DFT results

We ran r2SCAN+D4 on Ga2Al4Sb3As3 (Cm) and found that its calculated smallest direct gap is 0.499 eV.
We ran PBEsol on MgCd3S2Se2 (R3m) and found that its lowest optical phonon at the zone centre (negative if imaginary) is 29.94 cm⁻¹.
We ran PBE+U on Rb2Mn3O4 (C2/c) and found that its magnetic moment is 0.0 μB/atom.
We ran PBEsol on Sc3Co2Zn (P4/mmm) (remark: not the ground state; doubtful) and found that its lowest optical phonon at the zone centre (negative if imaginary) is 90.72 cm⁻¹.
We ran PET-OMat-S (machine-learned potential) on Ti2FeCu9 (P4/mmm) and found that its lowest optical phonon at the zone centre (negative if imaginary) is 70.94 cm⁻¹.
We ran PBEsol on PtRh3Al (Imm2) and found that its bulk modulus is 253 GPa.
When CoNiAgCu (Pmm2) is calculated with PBEsol+SOC, the magnetic moment is 0.5 μB/atom.
We ran PBEsol on Cu2MnHfS4 (Fmm2) and found that its bulk modulus is 80 GPa.
When C13H6F4O4Se (P2_12_12_1) is calculated with rVV10, the shear modulus (Hill average) is 5.40 GPa, the Young's modulus (Hill average) is 14.41 GPa and the Poisson's ratio (Hill average) is 0.333.
In the lab, unstrained Ta2O5 (Pmmm) shows a volume of 12.73 Å³/atom (diffraction). When Ta2O5 (C2/m) (-1.2% uniaxial strain along [100]) is calculated with r2SCAN, the volume is 17 Å³/atom.
We ran vdW-DF3-opt2 on C8H7Cl4N2O2 (P2_1/m) and found that its calculated band gap is 0.0 eV.
We ran PBEsol on ZrTi6Sn4 (R-3m) ((0001) plane strained biaxially by +2%, remaining dimensions unchanged) and found that its calculated band gap is 0.0 eV.
When Ag4Au5Mn (P2/m) is calculated with PBEsol (remark: not the ground state), the lowest optical phonon at the zone centre (negative if imaginary) is 51.20 cm⁻¹.
When ZnBi2O6 (C2) is calculated with r2SCAN (remark: doubtful: the average over energy may be far from the value at the Fermi level itself, and can even change the other way), the density of states within about 0.2 eV of the Fermi level is 0.150 states/eV per atom.
When NaBiW2S8 (C2/m) is calculated with sX-LDA, the calculated band gap is 0.6 eV.
We ran GFN1-xTB (tight binding) on Si3GeSn2 (P3m1) (-1% equibiaxial strain in (0001)) and found that its energy relative to the unstrained cell is 1.982 meV/atom and its mean in-plane stress, positive in tension is -0.993 GPa.
When Ba2Ge2AsP3 (C2) is calculated with r2SCAN, the calculated band gap is 0.7 eV.
We ran PET-OMat-S (machine-learned potential) on Pd2Pt2Al (I4/mmm) and found that its volume is 15 Å³/atom.
When Cu3AgGa2Al2Te8 (C2) is calculated with HSE06, the lattice constant a is 8.565 Å, the lattice constant b is 12.41 Å, the lattice constant c is 8.569 Å, the density is 5.518 g/cm³, the mean distance to the nearest neighbour is 2.615 Å and the β of the conventional cell is 90.00 °.
We ran PBEsol on La2AgP2O (C2/m) and found that its lattice constant a is 14.94 Å, its lattice constant b is 4.307 Å, its lattice constant c is 10.11 Å, its density is 6.313 g/cm³, its mean distance to the nearest neighbour is 2.380 Å and its β of the conventional cell is 131.4 °.
We ran r2SCAN on CuCrTe2 (R-3m) and found that its density is 5.594 g/cm³, its mean distance to the nearest neighbour is 2.509 Å, its lattice constant a is 4.049 Å, its lattice constant c is 23.25 Å and its mean distance from the Cu site to its 2 nearest neighbours is 2.429 Å.
We ran PBEsol on Ba2FeTaO6 (P4/mmm) (ordered, space group P4/mmm, 33% unlike pairs) and found that its density of states within about 0.4 eV of the Fermi level is 0.213 states/eV per atom, its spin polarisation near the Fermi level is -41.53 % and its largest spin moment on one atom is 3.389 μB.
When K2CaPbBr6 (Fm-3m) is calculated with MACE-MPA-0 (machine-learned potential), the formation energy is -1.7 eV/atom.
As measured, MnB2 (hexagonal, P6/mmm) has a density of 5.3 g/cm³ (298 K). When MnB2 (R-3m) is calculated with r2SCAN, the density is 5.643 g/cm³, the mean distance to the nearest neighbour is 1.854 Å, the lattice constant a is 2.930 Å, the lattice constant c is 18.18 Å and the mean distance from the Mn site to its 10 nearest neighbours is 2.146 Å.